{"formula": "MgMoN2", "sg": "P63/mmc", "case": "(11-20) surface, 7.2 Å film", "xc": "LDA", "computed band gap [eV]": 0.00}
{"formula": "Pb2CdSnTe4", "sg": "P4/mmm, no. 123", "xc": "r2SCAN", "computed band gap [eV]": 0.00}
{"formula": "SrPtH4", "sg": "Immm", "xc": "HSE06", "computed band gap [eV]": 2.51}
{"formula": "Zr4SeS7", "sg": "R3m, no. 160", "xc": "HSE06", "computed band gap [eV]": 1.09}
{"formula": "BeHg3Te3S", "sg": "R3m", "xc": "MGGAC", "computed band gap [eV]": 1.25}
{"formula": "gamma-H4NI", "case": "2D form, N = 2 layers", "xc": "HISS", "computed band gap [eV]": 5.44}
{"formula": "CrP", "case": "(100) film, about 9 Å thick, with Mn for the outermost Cr", "xc": "PBEsol+DMFT", "computed band gap [eV]": 0.00}
{"formula": "Cs2PuO2Br4", "sg": "C2/m, no. 12", "xc": "PBEsol", "remark": "doubtful", "computed band gap [eV]": 0.00}
{"formula": "SrCuMnSe3(110) surface", "sg": "Cmcm, no. 63", "case": "film thickness 7.5 Å", "xc": "HSE06", "remark": "doubtful", "computed band gap [eV]": 0.24}
{"formula": "AgAlSiTe2Se2", "sg": "C2, no. 5", "xc": "r2SCAN", "computed band gap [eV]": 2.00}
{"formula": "GeO2(010) surface", "sg": "Pna21, no. 33", "case": "film thickness 7.2 Å", "xc": "HSE06", "computed band gap [eV]": 4.11, "expt.": "bulk GeO2 (rutile, P42/mnm): band gap = 4.68 eV"}
{"formula": "Ba2Mg2AsPO", "sg": "Cmcm, no. 63", "xc": "GAM", "computed band gap [eV]": 0.40}
{"formula": "Sn2SiN4", "sg": "Imma, no. 74", "xc": "LDA", "computed band gap [eV]": 1.13}
{"formula": "Tl2HgSe2(010) surface", "sg": "Pbam, no. 55", "case": "film thickness 11.4 Å", "xc": "r²SCAN+rVV10", "computed band gap [eV]": 1.02}
{"formula": "Zr2Se(11-20) surface", "sg": "P63/mmc, no. 194", "case": "film thickness 5.2 Å", "xc": "HISS", "computed band gap [eV]": 0.00}
{"formula": "Cs2MnCl6(110) surface", "sg": "Fm-3m, no. 225", "case": "film thickness 14.3 Å", "xc": "r2SCAN", "computed band gap [eV]": 1.39}
{"formula": "Ca2MnRe3O16", "sg": "Cm, no. 8", "xc": "HSE06+D3(BJ)", "computed band gap [eV]": 3.56}
{"formula": "In3GaSb2As2", "sg": "Amm2, no. 38", "xc": "HSE06", "computed band gap [eV]": 0.44}
{"formula": "AuCu2Zn", "sg": "I4/mmm", "xc": "HSE06", "computed band gap [eV]": 0.00}
{"formula": "Te4O6Cl3F", "sg": "P1, no. 1", "xc": "r²SCAN+D3(BJ)", "computed band gap [eV]": 3.17}
{"formula": "LiCu2TaSe2S2", "sg": "P2, no. 3", "xc": "DD-RSH-CAM", "computed band gap [eV]": 3.30}
{"formula": "Cu4SnGeTe6", "sg": "Cm, no. 8", "xc": "HSE06", "computed band gap [eV]": 0.00}
{"formula": "YRhPO(100) surface", "sg": "P4/nmm, no. 129", "case": "film thickness 7.8 Å", "xc": "HSE06", "remark": "doubtful", "computed band gap [eV]": 0.41}
{"formula": "WOF3", "sg": "Cmcm, no. 63", "xc": "HSE06", "computed band gap [eV]": 0.00}
{"formula": "SrHF", "sg": "P4/nmm, no. 129", "xc": "LAK", "computed band gap [eV]": 3.28}
{"formula": "In2SeS(100) surface", "sg": "Pmn21, no. 31", "case": "film thickness 10.1 Å", "xc": "HSE06", "computed band gap [eV]": 1.96}
{"formula": "Y3PdAg2(11-20) surface", "sg": "P-3m1, no. 164", "case": "film thickness 10.0 Å", "xc": "rMS-RPBEl", "computed band gap [eV]": 0.00}
{"formula": "SrIr2In2", "sg": "P4/nmm", "case": "(100) surface, 6.7 Å film", "xc": "TASK", "computed band gap [eV]": 0.00}
{"formula": "AgBiOSe", "sg": "P4/nmm, no. 129", "xc": "HSE06", "computed band gap [eV]": 1.07, "expt.": "band gap = 0.95 eV (powder, diffuse reflectance)"}
{"formula": "Cu2Sb3(10-11) surface", "sg": "R-3c, no. 167", "case": "film thickness 14.0 Å", "xc": "PBEsol", "computed band gap [eV]": 0.00}
{"formula": "Hf2CrN3", "sg": "I4/mmm", "xc": "PBEsol", "computed band gap [eV]": 0.00}
{"formula": "V6Ga2C", "sg": "I4/mmm", "case": "(101) surface, 17.6 Å film", "xc": "r²SCAN+SOC", "computed band gap [eV]": 0.00}